DFT results

## AuTlSb (Pna21), (010) surface
r²SCAN results
r2SCAN E_ads(H2O, molecular): -0.41 eV

## LiTi5Sb3 (No. 193)
r²SCAN results
crystal density: 6.30 g/cm3
formation energy ΔE_cp relative to the most competing phases: 105 meV/atom
energy of cohesion: 4.10 eV per atom
N(E_F): 0.47 per eV per atom

## ScSbO3 (No. 62)
r²SCAN results
V/N: 13 Å3/atom

## Zr6Mo12O47Se (No. 8)
r2SCAN+rVV10 results
crystal density: 4.07 g/cm3
formation energy ΔE_cp relative to the most competing phases: 47 meV/atom
energy of cohesion: 6.20 eV per atom

## NiMoO4 (No. 13)
r2SCAN+U+rVV10 results
largest atomic magnetic moment: 1.68 Bohr magnetons
magnetization: 0.00 T
energetic preference for ferromagnetism over the lowest-lying alternative ordering: -3 meV per magnetic atom
experimental value: NiMoO4 (C2/m): ordered moment 1.62 μB (for Ni, 1.5 K, neutron powder diffraction)

## Sc5Zr2Ta3Os10 (No. 12)
r²SCAN results
formation energy from the elements: -0.6 eV per atom

## Mg7Cd8SnSi16P32 (P2)
r2SCAN, without spin-orbit coupling, averaged at 300 K, over all directions results
⟨m_h*⟩: 1.09 m_e

## Ba4Mn4(P2NO6)(P2O7)3 (No. 1)
r2SCAN+U results
remark: the magnetic order is undecided
largest atomic magnetic moment: 4.20 Bohr magnetons
energetic preference for ferromagnetism over the lowest-lying alternative ordering: -1.3 meV per magnetic atom